r2SCAN meta-GGA gives pyrochlore AlF₃ a bulk modulus of 83 GPa. In experiments on AlF3 (R-3c), the bulk modulus is 53.06 GPa (powder, 295 K, diamond-anvil X-ray diffraction).

r2SCAN meta-GGA gives AcO₃V (space group Pm-3m) an E_form of -3.3 eV atom⁻¹.

r2SCAN meta-GGA gives the (110) surface of Ca2MoRe2O12 (space group C2/c) an E_surf of 0.3 J/m2.

r2SCAN+rVV10 gives the (111) surface of Bi2Br5Cl (space group Pm) an E_surf of 0.1 J/m2.

r2SCAN+rVV10 gives Mo₁₁N₂₂Na₆Zn₅ (space group P3m1) a D_calc of 6.49 g/cc, a decomposition energy (negative if stable) of 2 meV/atom, a cohesive energy (E_coh) of 4.78 eV atom⁻¹ and an electronic DOS g(EF) of 0.26 per eV per atom.

r2SCAN meta-GGA gives As₆O₂₆Sr₁₀ (space group P-3) a G of 35 GPa and an elastic modulus (E) of 92 GPa.

a photodiode's simulation (drift-diffusion, with HSE06's gap and AMSET on r2SCAN's bands) gives P₄Pd₃S₂ (space group Pbca) (wavelength: 630, thickness: 500, diameter: 5, bias: 0, gap: HSE06, bands: semilocal) a bandwidth (BW) as a photodiode of 17.76 GHz, a quantum efficiency η at λ = 630 nm of 99 %, a product of 3 dB bandwidth and QE of 17.50 GHz and a photocurrent density at saturation of 3927.8 A/cm².

HSE06 hybrid DFT gives Au₅Gd₃O₁₂ (space group P-1) an E_form of -1.4 eV atom⁻¹.